Simulation summary

- tetragonal Ru2Ge3(112) surface: r2SCAN surface energy 1.77 J/m2
- Cu2Mg(PO4)2 (P2_1/c, no. 14), temperature: 300: Boltzmann equation in r2SCAN+U mean width of the phonons, as a share of their frequency, at 300 K by the Boltzmann equation in r2SCAN+U 3.60 %, share of the lattice thermal conductivity that is tunnelling between modes at 300 K by the Boltzmann equation in r2SCAN+U 18.00 %
- AgCuZnSiTe4 (I-4): DD-RSH-CAM with spin-orbit coupling computed band gap 0.91 eV
- Ho2GeBr2 (R-3m, no. 166): HSE06+D3 volume 27.1 Å³/atom
- calcium yttrium telluride (CaY2Te4) (P2/m, no. 10): r2SCAN lattice thermal conductivity along a at 300 K by the Boltzmann equation in r2SCAN 3.44 W/(m K), lattice thermal conductivity along b at 300 K by the Boltzmann equation in r2SCAN 4.20 W/(m K), lattice thermal conductivity along c at 300 K by the Boltzmann equation in r2SCAN 2.44 W/(m K), free path beyond which half of the heat is carried at 300 K by the Boltzmann equation in r2SCAN 25.0 nm, mean lattice thermal conductivity with one isotope of each element at 300 K by the Boltzmann equation in r2SCAN 3.30 W/(m K), share of the heat-carrying phonons' scattering that is by four-phonon collisions at 300 K by the Boltzmann equation in r2SCAN 7.3 %
- HgAs2O6 (P-31m, no. 162): r2SCAN volume 11.5 Å³/atom [expt.: volume 11.28 Å³/atom (293 K, diffraction)]
- magnesium cadmium telluride (MgCdTe2) (P-4m2, no. 115): derived from AMSET without the carriers' screening of phonons (r2SCAN's bands fitted to HSE06's, with spin-orbit coupling), and from the phonons' Boltzmann equation (r2SCAN+rVV10) peak figure of merit with electrons at 900 K for the lattice scaled from 300 K 0.274
- Ti2GaN (P63/mmc): PBEsol logarithmic mean energy of the phonons that couple 28.5 meV, product of λ and the phonons' mean square energy 375 meV²
- ilmenite-type MgSnO3 (R-3): r2SCAN electronic permittivity by r2SCAN 3.57
- Sc5SnTe5 (C2/m), (20-1) surface: r2SCAN+rVV10 surface energy 0.63 J/m2
- Ti3CO2 (Fddd, no. 70): r2SCAN formation energy -2.19 eV/atom
- cadmium zinc tin arsenide (CdZnSn2As4) (I-4, no. 82): HSE06+D3 volume 25.7 Å³/atom
- calcium tin oxide (Ca2Sn3O8) (C2/m, no. 12): the Bethe-Salpeter equation for an X-ray absorption spectrum (on r2SCAN's bands) (remark: at one of O's 3 sites) cross-section at the first peak of the O K edge by the Bethe-Salpeter equation 1.50 Mb
- lithium indium sulfide (Li5InS4) (P2_1/m, no. 11): r2SCAN+rVV10 formation energy -1.32 eV/atom
- CuCrTeO6 (P42nm): Boltzmann equation in the hybrid HSE06 share of the lattice thermal conductivity that is tunnelling between modes at 300 K by the Boltzmann equation in HSE06 1.09 %, mean width of the phonons, as a share of their frequency, in HSE06 at 300 K 0.7 %
- manganese palladium arsenide (MnPdAs) (P-62m, no. 189): Meep, on r2SCAN wire-grid extinction ratio at 193 nm 22.7 dB, wire-grid transmittance at 193 nm 28 %
- Be2Sn2SbP3 (C2, no. 5): r2SCAN+rVV10 volume 21.6 Å³/atom
- hafnium zirconium oxide (HfZr3O) (Pm-3m, no. 221): r2SCAN volume 18.6 Å³/atom
- hafnium titanium carbide (HfTi3C4) (Pm-3m, no. 221): r2SCAN formation energy -0.95 eV/atom
- ErZnAsO (P4/nmm, no. 129): HSE06 (remark: 4f levels left out) computed band gap 1.73 eV
- stannite-type Cu2MgSnSe4: r2SCAN formation energy -0.62 eV/atom
- tetragonal MoB: PBEsol bulk modulus 330 GPa [expt.: bulk modulus 311 GPa (powder, angle-dispersive X-ray diffraction in a diamond anvil cell)]
- Ta2Au intermetallic (P4_2/mnm, no. 136), (100) surface: r2SCAN work function 4.71 eV
- Cu2MgGeSe4 (I-42m, no. 121): r2SCAN+rVV10 lattice thermal conductivity along a at 300 K by the Boltzmann equation in r2SCAN 5.06 W/(m K), lattice thermal conductivity along b at 300 K by the Boltzmann equation in r2SCAN 5.06 W/(m K), lattice thermal conductivity along c at 300 K by the Boltzmann equation in r2SCAN 4.38 W/(m K), free path beyond which half of the heat is carried at 300 K by the Boltzmann equation in r2SCAN 116.5 nm, mean lattice thermal conductivity with one isotope of each element at 300 K by the Boltzmann equation in r2SCAN 4.90 W/(m K), share of the heat-carrying phonons' scattering that is by four-phonon collisions at 300 K by the Boltzmann equation in r2SCAN 17.0 %
- Zr4NiCu intermetallic (I422, no. 97), (112) surface, spin polarisation off: r2SCAN work function 3.65 eV
- GeSiS4 (I-4, no. 82): r2SCANh formation energy -0.59 eV/atom
- Zn4(P2S6)3 (C2/m): r2SCAN+rVV10 bulk modulus 19 GPa
- tungsten boride (W3B2) (P4/mbm, no. 127): Eliashberg theory (on r2SCAN's linear response, with PBEsol's spin-orbit correction) coherence length without defects in r2SCAN, with any correction for spin-orbit coupling 63 nm, product of λ and the phonons' mean square energy in r2SCAN, with any correction for spin-orbit coupling 676 meV², logarithmic mean energy of the phonons that couple 20.6 meV
- strontium bismuth telluride (SrBi2Te4) (R-3m, no. 166): phonons at Γ and the response to a field (r2SCAN+rVV10) static permittivity, as AMSET was given it 35.9, polar phonon's effective energy 15 meV
- La3NiAu3 intermetallic (R-3, no. 148), (4-3-11) surface, spin polarisation off: r2SCAN+rVV10 surface energy 1.03 J/m2
- MgB4 (Pnma): G0W0@r2SCAN computed least direct gap by G0W0 with spin-orbit coupling 1.21 eV, computed excess of the least direct gap over the band gap by G0W0 with spin-orbit coupling 0.42 eV
- lanthanum bismuth iron oxide (LaBi4Fe5O15) (P1, no. 1): r2SCAN+U magnetic moment 0.00 μB/atom